DFT results

(10-10) wurtzite cadmium sulfide surface (No. 186), 7.3 Å film by vdW-DF2 → ionization potential 6.20 eV [experiment: CdS (P63mc): ionisation energy = 7.26 eV (photoemission)]
(001) rock salt gallium nitride surface, 10.7 Å film by r²SCAN+D3(BJ) → ionization potential 4.89 eV [experiment: GaN (P63mc): ionisation energy = 7.5 eV (p-type; sum of electron affinity and band gap)]
(101) In1 Rb1 Te2 surface (No. 140), 8.5 Å film by GGA-PBEsol → ionization potential 4.62 eV
chalcopyrite CdSnP2 (I-42d), (110) surface, 6.3 Å film by r²SCAN → ionization potential 5.50 eV